DFT results

formula & space group & system & theory & remark & result & experiment \\
\hline
Ir₂Nd & Fd-3m, cubic & - & DFT (PBEsol) & - & E_f -0.72 eV per atom & formation enthalpy -202.8 kJ/mol (powder, direct synthesis calorimetry) \\
LiSiNO & R3m, rhombohedral & - & DFT (PBEsol) & - & elastic stiffness coefficient c33 181.3 GPa; elastic stiffness coefficient c44 36.17 GPa; VRH Poisson's ratio 0.255; polycrystalline longitudinal sound velocity 8.828 km/s; isotropic aggregate V_S 5.060 km/s; θ_D from elastic constants 789.7 K & - \\
MgZnO2 & I41/amd & -0.8% uniaxial strain along [001] & DFT (PBEsol) & without LO-TO splitting & maximum zone-center phonon frequency (no LO-TO splitting) 507 cm^-1 & - \\
Pb₃MgS₄ & P3m1, trigonal & - & hybrid DFT (HSE06) & - & volume per atom 31.4 Å³/atom & - \\
Mg₂Sb₂SeS₃I₂ & Cm, monoclinic & - & vdW-DF & - & volume per atom 28.6 Å³/atom & - \\
Sn₂AuInAg₂ & P-4m2, tetragonal & - & HISS & without LO-TO splitting & maximum zone-center phonon frequency (no LO-TO splitting) 157 cm^-1 & - \\
AuNb₃ & Pm-3n, cubic & +1.5% biaxial strain in the (111) plane & DFT (LDA) & - & volume per atom 17.4 Å³/atom & unstrained AuNb3 (Pm-3n): volume 17.73 Å³/atom (diffraction) \\
Sc3VO4Br4 & Fmm2 & at 1.5 GPa & r2SCAN+D3(BJ)-ATM & - & largest atomic spin magnetic moment 1.635 μ_B & - \\